DFT results

Q: What does rVV10 give for Y₄Ni₂SiGe₃ (space group Cm) (remark: doubtful: it includes the strain energy of another functional's geometry)?
A: The formation energy is -0.73 eV/atom.

Q: What does PBEsol give for Zr2TaGe6 (space group C222)?
A: The formation energy is -0.54 eV/atom.

Q: What does r2SCAN give for an IrCo(11-20) slab (space group P-6m2) (slab thickness = 7.9 Å)?
A: The density of electronic states g(E) within roughly 0.2 eV on either side of the Fermi level is 0.917 states/eV per atom, the spin polarisation near the Fermi level is -31.30 % and the maximum spin magnetic moment on a single atom is 2.264 μB.

Q: What does PBEsol give for a VMoRu(100) slab (space group P4/nmm) (slab thickness = 12.1 Å)?
A: The work function is 3.98 eV.

Task: estimate the HSE06 result for a SrV₂O₆(001) slab (space group C2/c) (slab thickness = 11.2 Å) (remark: doubtful: it includes the strain energy of another functional's geometry).
Answer: E_surf 0.41 J/m²

Task: estimate the HSE06 result for a BaSr₂RhO₅(100) slab (space group Immm) (slab thickness = 3.8 Å) (remark: doubtful: it includes the strain energy of another functional's geometry).
Answer: E_surf 0.68 J/m²

Task: estimate the r2SCAN+SOC result for a TiIr₃(0001) slab (space group P6₃/mmc) (slab thickness = 8.8 Å).
Answer: density of electronic states g(E) within roughly 0.2 eV on either side of the Fermi level 1.113 states/eV per atom

Q: What does HSE06 give for a (100) film of ScPd7Ge2 (about 8 Å thick (on the ordered crystal's own axes), with Pt for the outermost Pd)?
A: The work function is 4.93 eV.

Task: estimate the PBEsol result for Va_Ni⁰ (site 5 of 6) in Pt₅Ni₆ (space group P1) (Ni-rich limit, 33-atom supercell).
Answer: formation energy 1.42 eV

Q: What does GAM give for Nb2Pt2S4TeSe3 (space group P1)?
A: The density of electronic states g(E) within roughly 0.4 eV on either side of the Fermi level is 0.495 states/eV per atom.

Task: estimate the r2SCAN+SOC result for the (110) surface of LaGa4Al (space group Cmcm) (8.6 Å film) (remark: doubtful: it includes the strain energy of another functional's geometry).
Answer: E_surf 0.60 J/m²

Task: estimate the PET-OMat-S (machine-learned potential) result for CoCu2 (space group P-6m2).
Answer: formation energy 0.11 eV/atom

Task: estimate the PBEsol result for Sn_Al (next to 8 Al and 4 W) in W₂RuAl₅ (space group P4/mmm) (1/20 substitution).
Answer: density of electronic states g(E) within roughly 0.4 eV on either side of the Fermi level 0.629 states/eV per atom

Q: What does rev-vdW-DF2 give for a ZrPd₂Zn₂(101) slab (space group P4/mbm) (slab thickness = 10.6 Å)?
A: The density of electronic states g(E) within roughly 0.2 eV on either side of the Fermi level is 0.630 states/eV per atom.

Task: estimate the PBEsol result for rock salt AmP.
Answer: V/N 22.3 A^3/atom
Experimentally, it has a volume of 23.29 Å³/atom (diffraction).

Task: estimate the SG4 result for a ZrNi₂Al₅(100) slab (space group I4/mmm) (slab thickness = 10.0 Å) (remark: doubtful: it includes the strain energy of another functional's geometry).
Answer: E_surf 2.02 J/m²